bismuth dioxide (BiO2) (C2/c) was studied in PET-OMat-S (machine-learned potential), where its V/N equals 15 A^3/atom. When BiO2 (C2/c) is measured, the volume is 13.98 Å³/atom (diffraction).

Within MACE-MPA-0+D3(BJ) (machine-learned potential), P2O5 (Fdd2) is found to have a V/N of 13 A^3/atom. Experimentally, it has a volume of 12.45 Å³/atom (diffraction).

Within DFT-r2SCAN, Sr2ZnSi (Amm2) is found to have a calculated band gap Eg of 0.0 eV.

Within N12, Al3B2N4Sb (R3m) is found to have a heat of formation of -0.6 eV per atom.

Pb3Sn3SeS5 (Cm) (-1.5% biaxial strain in the (100) plane) was studied in DFT-r2SCAN, where its lowest optical phonon frequency at Γ (imaginary shown as negative) equals 41.90 cm-1.

Within DFT-r2SCAN, TiAl3 (Pmmm) is found to have a bulk elastic modulus of 108 GPa. When TiAl3 (tI8, I4/mmm) is measured, the bulk modulus is 105.6 GPa (polycrystal, average of single-crystal constants).

Within PET-MAD-S 1.6 (machine-learned potential), CsHSe (Ama2) is found to have a shear modulus (VRH average) of 5.36 GPa, a Young's modulus E in the Hill approximation of 13.63 GPa, a Hill-averaged Poisson ratio of 0.271, a polycrystalline longitudinal sound velocity of 2.192 km s⁻¹, a transverse wave speed cT in a polycrystalline solid of 1.228 km s⁻¹ and a Debye temperature from elastic wave velocities of 126.7 K.

Within DFT-PBEsol, Be2Zn3SSe4 (R3m) is found to have a static dielectric constant ε0 of 9.

Within rigid-ion Morse (force field), spinel magnesium orthogermanate (under uniaxial strain of -3% in the [001] direction) is found to have a V/N of 10 A^3/atom. In experiments on unstrained Mg2GeO4 (Fd-3m), the volume is 10.01 Å³/atom (diffraction).

Na2ThAs2 (P-3m1) was studied in DFT-HSE06, where its effective mass of electrons equals 0.55 m0.

Within HISS, LuPd2Ag (P4/mmm) is found to have a Debye temperature from elastic wave velocities of 260.9 K.

Within revM11, w-boron nitride (ε_biax = +1% in the (11-20) plane) is found to have a calculated Eg^dir of 15.37 eV. When BN (hexagonal (h-BN), P63/mmc) is measured, the smallest direct gap is 6.45 eV (film, doped, 300 K, photocurrent excitation spectroscopy).

Within DFT-r2SCAN, RbIrS2 (R-3m) is found to have a heat of formation of -0.9 eV per atom.

Ga3BP3Sb (Amm2) was studied in RS-DDH, where its calculated band gap Eg equals 1.4 eV.

Cu2MgSiSeTe3 (Cm) was studied in SevenNet-l3i5 (machine-learned potential), where its V/N equals 27 A^3/atom.

ZrAuGe2 (P4/nmm) was studied in DFT-PBEsol, where its heat of formation equals -0.5 eV per atom.

Within DFT-HSE06, SmIrPt (Imma) is found to have a calculated band gap Eg of 0.0 eV.

L12 ZrPt3 (ε_biax = -0.75% in the (001) plane) was studied in DFT-PBEsol, where its lowest optical phonon frequency at Γ (imaginary shown as negative) equals 115.0 cm-1.

Ti4AlN2S (P-6m2) was studied in DFT-r2SCAN, where its basal-plane ρe-ph at 300 K equals 27.30 μΩ-cm, its c-axis ρe-ph at 300 K equals 72.35 μΩ-cm, its electron-phonon coupling constant λ equals 0.485 and its electronic MFP λe (T = 300 K) equals 4.582 nm.

AuAsCO (P21/m) was studied in rVV10, where its harmonic mean of the directional hole effective masses equals 0.375 m0, its shear modulus (VRH average) equals 5.33 GPa, its Young's modulus E in the Hill approximation equals 14.17 GPa and its Hill-averaged Poisson ratio equals 0.330.

SrZrPt2 (P4/mmm) was studied in DFT-HSE06 (remark: doubtful), where its Fermi velocity averaged over the Fermi surface equals 5.332 10⁵ m/s.

Within HSE06+D3(BJ), niobium pentoxide (Nb2O5) (Pmmn) is found to have a V/N of 14 A^3/atom. Experimentally, Nb2O5 (C2/c) has a volume of 11.91 Å³/atom (diffraction).

Within DFT-PBEsol, RbGaBr3 (C2/m) is found to have a V/N of 36 A^3/atom.

Within DFT-PBEsol, La2Ge2Se (R-3m) (6 GPa) is found to have a lowest optical phonon frequency at Γ (imaginary shown as negative) of 110.8 cm-1.

MoRu2Ni (P-6m2) (at 1.5 GPa) was studied in SevenNet-l3i5 (machine-learned potential), where its V/N equals 14 A^3/atom.

Within DFT (LDA), BaSr2Sb2 (P-3m1) is found to have a lowest optical phonon frequency at Γ (imaginary shown as negative) of 72.99 cm-1.

AlBAsSb (Pmm2) was studied in DFT-r2SCAN, where its heat of formation equals 0.1 eV per atom.

Li3RhO4 (Cmmm) was studied in AM05+SOC (remark: not the ground state), where its DOS within ~0.2 eV of EF equals 0.252 states/eV per atom, its largest local spin magnetic moment μ_spin equals 0.894 Bohr magnetons and its maximum on-site orbital magnetic moment (absolute value) equals 0.021 Bohr magnetons.

InAlAsSb (Pmm2) (under uniaxial strain of +1.2% in the [010] direction) was studied in MACE-MPA-0 (machine-learned potential), where its E_strain equals 0.798 meV/atom and its uniaxial normal stress (compression negative) equals 0.729 GPa.

TiMo7 (P4/mmm) (ε_biax = -3% in the (001) plane, all other strains zero) was studied in DFT-PBEsol, where its DOS within ~0.2 eV of EF equals 0.478 states/eV per atom, its E_strain equals 57.44 meV/atom and its mean biaxial stress (tension positive) equals -21.61 GPa.

Cd2Al2O5 (Ima2) (in the Ca2Al2O5 lattice) was studied in r2SCAN+D3(BJ), where its lowest optical phonon frequency at Γ (imaginary shown as negative) equals -134.2 cm-1, its relative permittivity εr (electronic contribution, averaged over directions) equals 3.871 and its zero-frequency electronic refractive index (directional average) equals 1.968.

Within DFT-PBEsol, Y4N2S2Se (C2/m) is found to have a heat of formation of -2.0 eV per atom.